| crystal | symmetry | case | functional | atomic volume [Å³/atom] | expt. |
|---|---|---|---|---|---|
| monoclinic SnGeSb2Te5 | Cm | (010) plane strained biaxially by +2% | PBEsol | 32.3 | - |
| NaLiBi2O6 | R3 | - | WC | 13.7 | - |
| In3AlP2Sb2 | R3m | - | PBEsol | 28.5 | - |
| tetragonal NaNb4O5F | P4/mmm | (001) plane strained biaxially by +1% | PBEsol | 12.9 | - |
| monoclinic ordered Hf0.5Zr0.5NbO4 | P2/m | - | PET-OMAD-S (machine-learned potential) | 10.4 | - |
| MoWO5 | I4mm | at 10 GPa | PBE | 16.6 | - |
| CaF2-type NiSi2 | - | (111) plane strained biaxially by +2% | GFN1-xTB (tight binding) | 15.2 | unstrained NiSi2 (Fm-3m): volume = 13.17 Å³/atom (diffraction) |
| FeSi-type RuSi | P213 | - | PBE | 13.3 | - |
| HfSiO4 | F-43m | - | LDA | 22.3 | HfSiO4 (I41/amd): volume = 10.73 Å³/atom (diffraction) |
| trigonal P4NI | P3m1 | - | LDA | 18.8 | - |
| tetragonal CaAl2 | I4/mmm | - | PET-OMAD-S (machine-learned potential) | 21.8 | CaAl2 (Fd-3m): volume = 21.49 Å³/atom (diffraction) |
| tetragonal GeZr4O10 | I4/mmm | at a pressure of 12 GPa | rigid-ion Morse (force field) | 10.3 | - |
| HgZn4S3Se2 | Cm | +1% biaxial strain in the (0001) plane | Stillinger-Weber (force field) | 22.2 | - |
| tetragonal NaAgSe | P4/nmm | - | PBE | 22.4 | - |
| hexagonal ordered In0.5Ga0.5S | P-6m2 | - | PBE+D3(BJ) | 23.8 | - |
| monoclinic RuFeS4 | P2/m | (010) plane strained biaxially by +0.5% | PBEsol | 14.1 | - |
| monoclinic ordered Ga2Se1.5Te1.5 | P2/m | - | PBE+D3(BJ) | 24.1 | - |
| hexagonal ordered W0.5Mo0.5STe | P-6m2 | at a pressure of 6 GPa | MACE-MPA-0+D3(BJ) (machine-learned potential) | 18.9 | - |
| tetragonal SiSeH2 | P4/mmm | - | rev-vdW-DF2 | 13.8 | - |
| orthorhombic RuCo11 | Pmm2 | (001) plane strained biaxially by -2% | MACE-MPA-0 (machine-learned potential) | 10.9 | - |
| orthorhombic ordered Mo0.75W0.25S2 | Imm2 | (010) plane strained biaxially by +1% | PET-OMAD-S+D3(BJ) (machine-learned potential) | 16.6 | - |
| monoclinic ordered Ge0.75Si0.25 | C2/m | (100) plane strained biaxially by +0.8% | GFN1-xTB (tight binding) | 24.0 | - |
| SrZrZn4Sb4 | P2/m | +1.5% biaxial strain in the (001) plane | PBEsol | 24.3 | - |
| rhombohedral HfTi4C2N3 | R3m | (0001) plane strained biaxially by +1% | GFN1-xTB (tight binding) | 9.9 | - |
| YAgOS | I-4m2 | - | PBE | 18.3 | - |
| trigonal Re2Cr | P-3m1 | (10-10) plane strained biaxially by -2.4% | LDA | 13.2 | - |
| monoclinic SnSi2CGe2 | Cm | - | LDA | 18.0 | - |
| β-SiC | - | (001) plane strained biaxially by +0.5% | SCAN | 10.4 | unstrained SiC (F-43m): volume = 10.35 Å³/atom (diffraction) |
| rhombohedral ordered GeSe0.5Te0.5 | R-3m | - | LDA | 23.2 | - |
| shandite (Ni3Pb2S2) | - | (0001) plane strained biaxially by -1% | vdW-DF2 | 20.3 | unstrained Ni3Pb2S2 (R-3m): volume = 17.51 Å³/atom (diffraction) |
| orthorhombic Au2GePSb | Amm2 | - | PBEsol | 22.0 | - |
| tetragonal CoNiGeSi | P4mm | (100) plane strained biaxially by +3% | PBEsol | 12.0 | - |